Compound  Space group  Case  Functional  Remark  Result  experiment
Hf3S5Se  Cm  isolated sheet, 1 layer thick  rVV10  doubtful  effective mass of electrons 0.40 mₑ  -
Ti2RuAl (110)  P4/mmm  film thickness 6.6 Å  DFT-PBEsol  -  surface energy per unit area 2.0 J m-2  -
In2PSb  R3m  -  MS2  -  N(E) within ~0.4 eV of EF 0.047 states/eV per atom  -
TiTa2Nb2N5  I4/mmm  neutral Ta vacancy, 50-atom cell  DFT-PBEsol  -  mean outward NN displacement Δr around the defect 0.002 angstrom; maximum displacement of a host atom from its unrelaxed position 0.141 angstrom  -
cuprite (Cu2O)  -  O-site F, 1-in-8 replacement  DFT-PBE  -  cell parameter a 4.339 angstrom; average distance from the dopant site to its 4 nearest neighbors 2.034 angstrom; volumetric strain based on volume per atom 2.878 %  -
CdHgSSe  R3m  neutral Cd vacancy, 28-atom cell  revPBE+D3(BJ)  doubtful: the moment doesn't fit the electron count, so bands are partly filled on this k-mesh  net magnetic moment of the simulation cell (spin only) 0.788 Bohr magnetons; maximum local spin moment 0.163 Bohr magnetons  -
InGaPSb  Pmm2  Ge substituting for Sb, 12.5% Ge  PBEsol+D3  -  calculated highest occupied to lowest unoccupied eigenvalue gap 0.000 eV  -
HfZrP2I2  -  isolated sheet  DFT-r2SCAN  -  EA 4.3 eV  -
TiAu2  I4/mmm  -  DFT-PBE  -  magnetic moment 0.1 μ_B/atom  -
TaNbCN (100)  Pmm2  film thickness 7.8 Å  DFT-r2SCAN  -  vacuum work function 3.7 eV  -
InAgTe2  P-421m  -  PET-OMAD-S (machine-learned potential)  -  atomic volume 28 Å³ per atom  InAgTe2 (I-42d): volume = 33.02 Å³/atom (diffraction)
Fe2SSe  P21/m  -  rVV10  doubtful; without LO-TO splitting  highest Γ-point phonon frequency 383 1/cm  -